Calculated properties

With r²SCAN, we obtain for Ru substituting for Ir (site 2 of 3) in CrIr5 (space group P4/mmm) (1 in 45) a unit-cell edge length a of 2.699 angstrom, a unit-cell edge length c of 11.32 angstrom, an average of the 12 shortest interatomic distances from the doping site of 2.709 angstrom and a per-atom volume change ΔV/V0 of -0.094 %.
With r²SCAN, we obtain for Al₃N₈Sc₅ (space group P4mm, No. 99) a unit-cell edge length a of 4.393 angstrom and a unit-cell edge length c of 8.592 angstrom.
Calculations on Ge₂Se₆Te (space group C2/m, No. 12) with r2SCAN+rVV10 yield a unit-cell edge length a of 16.20 angstrom, a lattice parameter b of 3.705 angstrom, a unit-cell edge length c of 7.631 angstrom, a crystallographic density Dx of 5.592 g/cm³, an average nearest-neighbor distance ⟨dNN⟩ of 2.591 angstrom and a β angle of the conventional unit cell of 104.4 degrees.
In the lab, PPdS (Pbcn) shows a = 13.304, b = 5.678, c = 5.693 Å (on the paper's own axes). With r2SCAN+D3(BJ), we obtain for PPdS (space group Pbcn, No. 60) a unit-cell edge length a of 13.35 angstrom, a lattice parameter b of 5.677 angstrom and a unit-cell edge length c of 5.696 angstrom.
Calculations on BaIrAs2 (space group Cmcm) with r²SCAN yield a unit-cell edge length a of 4.647 angstrom, a lattice parameter b of 17.30 angstrom, a unit-cell edge length c of 4.571 angstrom, a crystallographic density Dx of 8.666 g/cm³, an average nearest-neighbor distance ⟨dNN⟩ of 2.699 angstrom and a minimum interatomic distance of 2.449 angstrom.
Calculations on In₂ScZr₉ (space group P4/mmm, No. 123) with r²SCAN yield a unit-cell edge length a of 4.489 angstrom and a unit-cell edge length c of 13.53 angstrom.
Calculations on Pt on the Sb site (PtSb) (3-fold site) in AsS₂Sb₂ (space group C2/m, No. 12) (1-in-12 replacement) with r2SCAN+D3(BJ) yield a unit-cell edge length a of 10.61 angstrom, a lattice parameter b of 3.953 angstrom, a unit-cell edge length c of 12.27 angstrom, an average of the 3 shortest interatomic distances from the doping site of 2.415 angstrom and a per-atom volume change ΔV/V0 of -2.528 %.
With r²SCAN, we obtain for Mg on the In site (MgIn) in Ag₉In₂Sr₃ (space group C2/m, No. 12) (1-in-4 replacement) a unit-cell edge length a of 14.98 angstrom, a lattice parameter b of 9.719 angstrom, a unit-cell edge length c of 4.737 angstrom, an average of the 8 shortest interatomic distances from the doping site of 2.968 angstrom and a per-atom volume change ΔV/V0 of -0.169 %.
Calculations on Ga₂Hf (space group Cmmm, No. 65) with r²SCAN yield a unit-cell edge length a of 3.945 angstrom, a lattice parameter b of 12.76 angstrom and a unit-cell edge length c of 4.091 angstrom.
Calculations on Au substituting for Al in B2 IrAl (space group Pm-3m) (1 in 16) with r²SCAN yield a unit-cell edge length a of 3.007 angstrom, an average of the 8 shortest interatomic distances from the doping site of 2.694 angstrom and a per-atom volume change ΔV/V0 of 1.364 %.
Calculations on P on the Bi site (PBi) (9-fold site) in Bi₃La₇N₂ (space group I4/mmm, No. 139) (1-in-6 replacement) with r²SCAN yield a unit-cell edge length a of 5.059 angstrom, a unit-cell edge length c of 26.66 angstrom and a per-atom volume change ΔV/V0 of -1.937 %.
With r²SCAN, we obtain for Zn substituting for Ga in In2Ga2AlSb5 (space group I-4m2) (1 in 6) a unit-cell edge length a of 4.452 angstrom, a unit-cell edge length c of 31.58 angstrom, an average of the 4 shortest interatomic distances from the doping site of 2.646 angstrom and a per-atom volume change ΔV/V0 of -0.345 %.
Calculations on Al on the Si site (AlSi) (site 3 of 3) in GaIr₃Si₄Y₂ (space group C222, No. 21) (1-in-12 replacement) with r²SCAN yield a unit-cell edge length a of 5.897 angstrom, a lattice parameter b of 5.750 angstrom, a unit-cell edge length c of 10.03 angstrom, an average of the 5 shortest interatomic distances from the doping site of 2.570 angstrom and a per-atom volume change ΔV/V0 of 0.976 %.
Calculations on Sn on the S site (SnS) in PtS (space group P4₂/m, No. 84) (1-in-16 replacement) with HSE yield a unit-cell edge length a of 6.461 angstrom, a unit-cell edge length c of 6.691 angstrom, an average of the 4 shortest interatomic distances from the doping site of 2.580 angstrom and a per-atom volume change ΔV/V0 of 2.316 %.
With r²SCAN, we obtain for AlSb (space group P4₂/mnm, No. 136) a unit-cell edge length a of 7.520 angstrom and a unit-cell edge length c of 4.382 angstrom.
Calculations on Rb3NiO2 (space group P42/mnm) with HSE yield a unit-cell edge length a of 6.300 angstrom and a unit-cell edge length c of 7.392 angstrom.
With r²SCAN, we obtain for Pd on the Cu site (PdCu) (next to 4 Ag and 8 Cu) in AgCu₃ (space group C2/m, No. 12) (3.7% Pd-doped) a unit-cell edge length a of 8.688 angstrom, a lattice parameter b of 2.671 angstrom, a unit-cell edge length c of 4.607 angstrom, an average of the 12 shortest interatomic distances from the doping site of 2.664 angstrom and a per-atom volume change ΔV/V0 of 0.839 %.
Calculations on Al₂CuPtTi₂ (space group P6̄m2, No. 187) with r²SCAN yield a unit-cell edge length a of 4.347 angstrom and a unit-cell edge length c of 5.476 angstrom.
Calculations on InSbSe₅Sn₂ (space group Cmc2₁, No. 36) with rVV10 yield a unit-cell edge length a of 4.160 angstrom, a lattice parameter b of 18.56 angstrom, a unit-cell edge length c of 13.27 angstrom, a crystallographic density Dx of 5.633 g/cm³, an average nearest-neighbor distance ⟨dNN⟩ of 2.757 angstrom and an average layer spacing d_avg of 9.281 angstrom.
Calculations on a substitutional Bi impurity at the Al site in cubic double perovskite strontium aluminum tantalate (1 out of 4) with r²SCAN yield a unit-cell edge length a of 7.945 angstrom, an average of the 6 shortest interatomic distances from the doping site of 2.214 angstrom and a per-atom volume change ΔV/V0 of 5.914 %.
Calculations on AgAu₂Pd₆ (space group C2/m, No. 12) with r²SCAN yield a unit-cell edge length a of 8.948 angstrom, a lattice parameter b of 3.935 angstrom and a unit-cell edge length c of 8.462 angstrom.
With r²SCAN, we obtain for Au₄InSn₂ (space group Pbam, No. 55) a unit-cell edge length a of 7.654 angstrom, a lattice parameter b of 10.32 angstrom and a unit-cell edge length c of 4.039 angstrom.
With r²SCAN, we obtain for W3MoGe2Si6 (space group C2/m) a unit-cell edge length a of 8.532 angstrom, a lattice parameter b of 3.237 angstrom and a unit-cell edge length c of 12.53 angstrom.
With r²SCAN, we obtain for Sb on the S site (SbS) (2-fold site) in As₃In₅S₃ (space group Pm, No. 6) (1-in-9 replacement) a unit-cell edge length a of 4.177 angstrom, a lattice parameter b of 12.80 angstrom, a unit-cell edge length c of 6.031 angstrom, an average of the 2 shortest interatomic distances from the doping site of 2.717 angstrom and a per-atom volume change ΔV/V0 of 2.385 %.
Calculations on Hg on the Cd site (HgCd) in CdO₆PdPt₂ (space group Cmmm, No. 65) (1-in-4 replacement) with r²SCAN yield a unit-cell edge length a of 7.233 angstrom, a lattice parameter b of 10.26 angstrom, a unit-cell edge length c of 3.162 angstrom, an average of the 8 shortest interatomic distances from the doping site of 2.446 angstrom and a per-atom volume change ΔV/V0 of 0.455 %.
With r²SCAN, we obtain for Zn substituting for In (4-fold site) in In2Ga2N3As (space group R3m) (1 in 8) a unit-cell edge length a of 3.513 angstrom, a unit-cell edge length c of 35.31 angstrom, an average of the 4 shortest interatomic distances from the doping site of 2.084 angstrom and a per-atom volume change ΔV/V0 of -2.206 %.
Calculations on Ba₂BiIrO₆ (space group P1̄, No. 2) with GGA-PBEsol yield a unit-cell edge length a of 5.918 angstrom, a lattice parameter b of 5.927 angstrom, a unit-cell edge length c of 5.965 angstrom, a crystallographic density Dx of 8.528 g/cm³, an average nearest-neighbor distance ⟨dNN⟩ of 2.147 angstrom and a mean nearest-neighbour (NN) distance of barium for a coordination number of 12 of 2.997 angstrom.
With r²SCAN, we obtain for Mg on the Ti site (MgTi) in Ag₂HfS₆Ti₂ (space group P3̄1m, No. 162) (25% Mg-doped) a unit-cell edge length a of 6.190 angstrom, a unit-cell edge length c of 6.451 angstrom, an average of the 6 shortest interatomic distances from the doping site of 2.561 angstrom and a per-atom volume change ΔV/V0 of 1.335 %.
Calculations on Sb on the Te site (SbTe) (6-fold site) in BaCuTe₃Y (space group Cmcm, No. 63) (1-in-18 replacement) with r²SCAN yield a unit-cell edge length a of 4.420 angstrom, a lattice parameter b of 14.96 angstrom, a unit-cell edge length c of 11.44 angstrom, a mean dopant–nearest-neighbour distance of 2.584 angstrom and a per-atom volume change ΔV/V0 of -0.185 %.
With r²SCAN, we obtain for Ba on the Ca site (BaCa) (14-fold site) in Au₃Ca₂In₂Pd (space group P3m1, No. 156) (1-in-8 replacement) a unit-cell edge length a of 4.714 angstrom, a unit-cell edge length c of 9.303 angstrom, an average of the 14 shortest interatomic distances from the doping site of 3.383 angstrom and a per-atom volume change ΔV/V0 of 2.744 %.
Calculations on Si₆Sn (space group Cm, No. 8) with GGA-PBEsol yield a unit-cell edge length a of 6.833 angstrom, a lattice parameter b of 3.945 angstrom and a unit-cell edge length c of 22.79 angstrom.
With r²SCAN, we obtain for Ge₅TeY₈ (space group I4̄, No. 82) a unit-cell edge length a of 8.941 angstrom and a unit-cell edge length c of 8.819 angstrom.